First-principles data

We ran WC on Hf₃ZrBi₂P₂ (P3m1, no. 156) (remark: doubtful: it includes the strain energy of another functional's geometry) and found that its formation enthalpy is -0.9 eV/atom. When VCo₃Ga₂ (P4/mmm, no. 123) is calculated with TM (remark: doubtful: it includes the strain energy of another functional's geometry), the formation enthalpy is -0.3 eV/atom. We ran GLLB-SC on Pb₅STe₂Se₂ (Imm2, no. 44) (remark: doubtful) and found that its conduction-band effective mass is 0.18 m₀. When CaYAgAl(110) (F4̄3m, no. 216) (film thickness 5.1 Å) is calculated with EV93, the near-Fermi-level density of states (DOS, window half-width ≈ 0.2 eV) is 0.901 states/eV per atom. We ran HSE06 on a substitutional Al impurity at the In site (site 2 of 3) in In₃Ga₅P₇Sb (Pm, no. 6) (1-in-6 replacement) and found that its calculated maximum bandgap in the neighbourhood of the Fermi energy is 0.514 eV and its calculated E_LUMO − E_HOMO is 0.514 eV. When a (001) thin film of Nb₂VC₂ (approximately 11 Å thick, indexed in the ordered unit cell, with Ta on the outermost V sites) is calculated with MS-B86bl, the near-Fermi-level density of states (DOS, window half-width ≈ 0.2 eV) is 0.573 states/eV per atom. When the (001) surface of ZrMoGe (Pnma) (12.4 Å film) is calculated with HSE06, the calculated Eg is 0.0 eV. When neutral antisite Pd on the Al sublattice in Zr₃Co₂PdAl₃ (P31m, no. 157) (27-site supercell) is calculated with HSE06, the near-Fermi-level density of states (DOS, window half-width ≈ 0.4 eV) is 0.468 states/eV per atom. When a neutral Ni monovacancy (next to 8 Co, 2 Cu and 2 Ni) in Co₆Ni₃Cu (Amm2, no. 38) (30-site supercell) is calculated with GGA-PBEsol, the near-Fermi-level density of states (DOS, window half-width ≈ 0.4 eV) is 1.040 states/eV per atom, the spin polarization near EF is -67.07 %, the M_tot per cell is 35.19 μB and the largest local magnetic moment (spin contribution) is 1.745 μB. As measured, undoped AgAlSe2 (chalcopyrite, I-42d) has a band gap of 2.55 eV. When a substitutional Na impurity at the Ag site in chalcopyrite silver aluminium diselenide (1-in-10 replacement) is calculated with r²SCAN+D3(BJ), the calculated maximum bandgap in the neighbourhood of the Fermi energy is 1.864 eV and the calculated E_LUMO − E_HOMO is 1.864 eV. As measured, Ga (Cmce) has a mean surface energy of 0.767 J/m² (283 to 293 K). We ran r²SCAN+D3(BJ) on elemental gallium(010) (Cmcm, no. 63) (film thickness 4.0 Å) and found that its E_surf is 0.9 J/m2. We ran r²SCAN on a neutral Au monovacancy (4-fold site) in Sr₂MgAu₃Al₄ (P4̄m2, no. 115) (30-site supercell) and found that its near-Fermi-level density of states (DOS, window half-width ≈ 0.4 eV) is 0.475 states/eV per atom. We ran r²SCAN on Sc₃InTi₂Zn₂N₂ (Fmmm, no. 69) (remark: doubtful: the cell and its end members may not have kept one structure) and found that its ΔH_mix relative to Sc₂TiZnN (P4/mmm) and In₂TiZnN (P4/mmm) is -8.554 meV per atom. We ran r²SCAN on MoAlSb (I4mm, no. 107) and found that its near-Fermi-level density of states (DOS, window half-width ≈ 0.2 eV) is 0.090 states/eV per atom. We ran r²SCAN on a substitutional S impurity at the Cl site in H₄MnO₂Cl₂ (C2/m, no. 12) (1-in-8 replacement) (remark: not the ground state) and found that its energy of substitution is 2.2 eV. We ran LDA on ZrCo₂P₂(100) (I4/mmm, no. 139) (film thickness 5.5 Å) (remark: doubtful: it includes the strain energy of another functional's geometry) and found that its E_surf is 2.5 J/m2. When a substitutional Sb impurity at the Sn site (8-fold site) in Sr₅Sn₃ (Fmmm, no. 69) (1-in-12 replacement) is calculated with GGA-PBEsol, the energy of substitution is -0.9 eV. When Mg₃ZnAl₃ (P6₃/m, no. 176) is calculated with GGA-PBEsol, the volume per atom is 18 Å^3/atom. As measured, bulk Ti3Se4 (C2/m) has a band gap of 0 eV (metallic, no gap). We ran optB88-vdW on Ti₃Se₄(010) (C2/m, no. 12) (film thickness 3.5 Å) and found that its calculated Eg is 0.0 eV. We ran PET-OMat-S (machine-learned potential) on Al substituting for Zn (next to 4 Au, 4 Ir and 6 Zn) in Ir2AuZn3 (P4/mmm) (1 in 12) and found that its energy of substitution is -1.2 eV. We ran GGA-PBEsol on a neutral N monovacancy (site 3 of 4) in In₆GaAlN₈ (P3m1, no. 156) (32-site supercell, all Δμ = 0 relative to the elemental phases) and found that its energy of formation is 1.8 eV. We ran HSE06 on ZrPd2Ag (P4/mmm) and found that its calculated Eg is 0.0 eV. When Cu₈Zn₂GaGe (P1̄, no. 2) is calculated with MACE-MPA-0 (machine-learned potential), the K0 is 116 GPa. When a neutral Zr monovacancy (site 2 of 3) in Zr₃S₄Te₂ (P3m1, no. 156) (36-site supercell) is calculated with rVV10 (remark: doubtful: the cell, or its vacuum, may be too small for this result), the near-Fermi-level density of states (DOS, window half-width ≈ 0.4 eV) is 0.264 states/eV per atom.